Calculated properties

r²SCAN gives K2AgSb [Cmcm] a density of 3.73 g/cm³, an energy above competing phases of -28 meV/atom and a cohesive energy of 2.29 eV/atom.

r²SCAN predicts that ScGaS2 [R-3m] has a calculated band gap of 0.41 eV.

When CrO2 (P42/mnm) is measured, the saturation magnetisation is 0.647 T (298 K). r²SCAN predicts that rutile CrO2 [P42/mnm] has a largest atomic moment of 1.83 μB, a magnetisation of 0.83 T and a size of the spin polarisation at Fermi level of 100 %.

PBE gives YNi2Al5 [Immm] a volume of 16.4 Å³ per atom.

PBE predicts that LuBiBr6 [R3] has a volume of 41.5 Å³ per atom.

HSEsol gives SrCuScSe3 [Cmcm] a calculated band gap of 1.44 eV.

r²SCAN predicts that LaIrPtSi2 [I4mm] has a density of 10.50 g/cm³, a cohesive energy of 6.26 eV/atom and a states at Fermi level of 0.49 per eV per atom.

PBE predicts that HfZrSiO6 [C2/c] has a density of 6.00 g/cm³, an energy above competing phases of 42 meV/atom and a cohesive energy of 7.18 eV/atom.

Measurements on NaZnSb (P4/nmm) find a volume of 24.61 Å³/atom (diffraction). PBE gives NaZnSb [P4/nmm] a volume of 25.0 Å³ per atom.

Experiment gives CoCl2 (R-3m) a density of 3.35 g/cm³ (298 K) and a cohesive energy of 3.42 eV per atom (heats of formation). PBE gives CoCl2 [Cmce] a density of 2.94 g/cm³, an energy above competing phases of -21 meV/atom and a cohesive energy of 3.24 eV/atom.

r2SCAN+rVV10 gives Li4Cr2RuO7 [P1] a volume of 8.5 Å³ per atom.

r2SCAN+rVV10 predicts that Ni6SiSe4 [I4/mmm] has a formation energy of -0.32 eV per atom.

r²SCAN predicts that WNiIr2 [Cmcm] has a volume of 13.7 Å³ per atom.

PBEsol gives Cr3RhN [P-4m2] a volume of 10.8 Å³ per atom.

HSE06 gives LaAl(BO3)2 [R-3] a volume of 10.5 Å³ per atom.

In the lab, CaGa2Se4 (BaIn2Se4 type, Fddd) shows a density of 4.68 g/cm³ (directly measured density). r2SCAN+D3 predicts that CaGa2Se4 [Pc] has a density of 4.38 g/cm³.

r²SCAN gives MgZrFeSn [F-43m] a volume of 17.6 Å³ per atom.

r2SCAN+U predicts that ZnNi6O8 [Cmmm] has a density of 6.29 g/cm³.

r²SCAN predicts that Mn3AsTe2 [R-3m] has a density of 6.24 g/cm³, a cohesive energy of 3.30 eV/atom and a states at Fermi level of 0.28 per eV per atom.

r²SCAN predicts that BeNi3S4 [P-4m2] (remark: the magnetic order is undecided) has a net magnetic moment of 0.00 μB per atom.

PBEsol predicts that L10 NiAu has a largest atomic moment of 0.33 μB, a magnetisation of 0.14 T, a size of the spin polarisation at Fermi level of 71 % and a lead of parallel spins over the best other order of 5 meV per magnetic atom.

Measurements on KAuO2 (Pmmm) find a volume of 15.75 Å³/atom (diffraction). PBE gives KAuO2 [Immm] (compare: structure) a volume in PBE of 20.66 Å³ per atom and a formation energy in PBE of -0.820 eV per atom.

r2SCAN+rVV10 gives KLiSi2O5 [P21] a formation energy of -2.84 eV per atom.

r2SCAN+rVV10 predicts that Rb3KS2 [P42/mcm] has a formation energy of -1.23 eV per atom.

r²SCAN predicts that Hf5Rh3 [P63/mcm] has a net magnetic moment of 0.00 μB per atom.

r2SCAN+U predicts that CaCo(TeO3)2 [P21/c] has a largest atomic moment of 2.62 μB, a magnetisation of 0.00 T and a lead of parallel spins over the best other order of -10.8 meV per magnetic atom.

r²SCAN gives MgMn2Ir4Zn [P4/mmm] a net magnetic moment of 0.00 μB per atom.

r²SCAN predicts that TcAs [Pnma] has a volume of 15.3 Å³ per atom.

r²SCAN gives PbCr2Se4 [P2/m] a largest atomic moment of 2.98 μB, a magnetisation of 0.41 T, a size of the spin polarisation at Fermi level of 80 % and a lead of parallel spins over the best other order of 6 meV per magnetic atom.

When Rh2CoSb (I4/mmm) is measured, the ordered moment is 2.24 μB (tetragonal D022 Heusler, single crystal, for Co, 10 K, single-crystal neutron diffraction) and the saturation moment per atom is 0.65 μB (tetragonal D0_22 Heusler, single crystal, 2 K, magnetometry). PBE gives tetragonal Heusler Rh2CoSb a largest atomic moment of 1.69 μB, a magnetisation of 0.41 T, a size of the spin polarisation at Fermi level of 4 % and a lead of parallel spins over the best other order of 67 meV per magnetic atom.

r²SCAN predicts that TiCrH4 [P4/mmm] has a density of 4.13 g/cm³, an energy above competing phases of -3 meV/atom, a cohesive energy of 3.20 eV/atom and a states at Fermi level of 0.24 per eV per atom.

r2SCAN+U predicts that KNiAuF6 [I-4m2] has a volume of 16.1 Å³ per atom.